Q: What does PBE give for Ir2CoNi5Si8 [No. 6] (P = 3 GPa)?
A: The density of states within about 0.4 eV of the Fermi level is 0.320 states/eV per atom.

Q: What does PBEsol give for GaAl2Sb3 [No. 156]?
A: The bulk modulus is 53 GPa.

Experiment gives unstrained TaO2F (perovskite-type with empty A site, Pm-3m) a band gap of 4.1 eV (powder, diffuse reflectance).
Q: What does HSE06@PBE give for TaO2F [No. 131] (-3% (001) biaxial strain)?
A: The computed band gap is 4.00 eV.

Task: estimate the PBE result for In2Ga2Sb3P [R3m] (+4.5% uniaxial strain along [11-20], other dimensions held).
Answer: uniaxial stress, positive in tension 2.958 GPa

Q: What does WC give for Sc3InN4 [No. 166]?
A: The hole mass (harmonic mean over directions) is 0.396 m_e.

Q: What does PBEsol give for CoCu [No. 166]?
A: The density of states within about 0.2 eV of the Fermi level is 0.969 states/eV per atom, the mean Fermi velocity is 3.458 10⁵ m/s, the spin polarisation near the Fermi level is -64.36 %, the largest spin moment on one atom is 1.575 μB and the energy relative to the C2/m structure is 2.38 meV/atom.

Task: estimate the r²SCAN+rVV10 result for TiVI6 [P-31m] (+1% uniaxial strain along [0001]).
Answer: net magnetic moment 0.38 μB/atom

Task: estimate the LDA (VWN) result for RhCuAl4 [No. 97].
Answer: density of states within about 0.2 eV of the Fermi level 0.408 states/eV per atom

Measurements on MgCl2 (chloromagnesite) find a refractive index of 1.675 (at 589 nm, anisotropic crystal).
Q: What does PBE give for MgCl2 [No. 136]?
A: The lowest optical phonon at the zone centre (negative if imaginary) is 25.14 cm⁻¹, the mean electronic relative permittivity is 2.973, the long-wavelength refractive index (mean over directions) is 1.724 and the birefringence (extraordinary less ordinary index) is 0.012.

Experiment gives unstrained Bi4Te3 (R-3m) a volume of 34.22 Å³/atom (diffraction).
Task: estimate the GFN1-xTB (tight binding) result for pilsenite (Bi4Te3) [No. 166] (+1.5% (0001) biaxial strain).
Answer: volume 31.7 Å³/atom

Task: estimate the PBE+U result for LaCuCr3O8 [No. 156].
Answer: computed gap between filled and empty bands at the mesh's k-points, which can be wider than the band gap (0 if under 0.1 eV) 0.00 eV

Q: What does PBEsol give for SrAl2HfO6 [No. 155] (remark: doubtful)?
A: The hole mass (harmonic mean over directions) is 1.926 m_e.

Task: estimate the CHGNet 0.3.0 (machine-learned potential) result for TaSbO5 [No. 107].
Answer: elastic constant C44 18.45 GPa and Poisson's ratio (Hill average) 0.325

Q: What does PBE give for HfSi2O6 [C222]?
A: The mean electron effective mass is 0.57 m_e.

Q: What does r2SCAN give for CuInO2 [No. 160]?
A: The density of states within about 0.2 eV of the Fermi level is 0.350 states/eV per atom and the mean Fermi velocity is 1.873 10⁵ m/s.

Q: What does MACE-MPA-0+D3(BJ) (machine-learned potential) give for K2ZnH2Br2 [No. 123]?
A: The lowest optical phonon at the zone centre (negative if imaginary) is -499.6 cm⁻¹.

Task: estimate the LDA result for Pb2ZrTiO6 [I4mm].
Answer: formation energy -2.66 eV/atom

Q: What does PET-OMAD-S (machine-learned potential) give for CsRbCu2Hf2N4 [I-42m]?
A: The volume is 18.5 Å³/atom.

Measurements on Li (P63/mmc) find a volume of 21.34 Å³/atom (78 K, diffraction).
Q: What does optB88-vdW give for hcp Li?
A: The volume is 20.1 Å³/atom.

Task: estimate the r2SCAN result for a 2D form of MoSTe (uniaxial strain ε_xx = +1%, x ∥ shortest lattice vector) (remark: doubtful).
Answer: ionization energy 6.00 eV

Q: What does optB88-vdW give for a 2D form of ZrTiSn2S8?
A: The ionization energy is 6.86 eV.

Task: estimate the r2SCAN result for NiCl2 [Fm-3m] (remark: doubtful).
Answer: density of states within about 0.2 eV of the Fermi level 0.833 states/eV per atom and spin polarisation near the Fermi level -100 %

Q: What does PBEsol give for HfSn2SiO8 [No. 12]?
A: The computed smallest direct gap is 2.021 eV.

Q: What does EAM (force field) give for CoCuAl [No. 216]?
A: The shear modulus (Hill average) is 4.50 GPa, the Young's modulus (Hill average) is 13.34 GPa, the elastic constant C11 is 126.8 GPa, the elastic constant C12 is 106.6 GPa, the elastic constant C44 is 2.44 GPa and the Poisson's ratio (Hill average) is 0.480.

Task: estimate the PET-OMat-S (machine-learned potential) result for 4H diamond (C) (uniaxial strain ∥ [0001]: +0.8%).
Answer: energy relative to the unstrained cell 1.356 meV/atom and uniaxial stress, positive in tension 9.439 GPa

Q: What does HSE06 give for a sheet of W2Se3S (+2% biaxial strain in its plane) (remark: doubtful)?
A: The ionization energy is 5.84 eV.

Q: What does HSE06@PBE give for YInN2 [No. 12] (uniaxial strain ∥ [100]: +2%)?
A: The computed band gap is 1.33 eV.

Q: What does r2SCAN give for SiC2 [P-3m1]?
A: The computed smallest direct gap is 2.586 eV.

Task: estimate the PBEsol result for ZrTi2MoN4 [R3m] (+3.6% biaxial strain in the (10-10) plane).
Answer: density of states within about 0.2 eV of the Fermi level 0.469 states/eV per atom, energy relative to the unstrained cell 37.17 meV/atom and mean in-plane stress, positive in tension 16.51 GPa

In the lab, TiCoSb (half-Heusler C1b, F-43m) at ambient pressure shows a hole mass of 1.9 m_e (single crystal, heavy holes, ARPES).
Q: What does r²SCAN+rVV10 give for half-Heusler TiCoSb [F-43m] (at 6 GPa)?
A: The hole mass (harmonic mean over directions) is 0.712 m_e.

Q: What does PET-OMat-S (machine-learned potential) give for YSc4N5 [No. 12]?
A: The formation energy is -1.90 eV/atom.

Q: What does RPBE give for omega-phase Nb?
A: The mean Fermi velocity is 4.433 10⁵ m/s.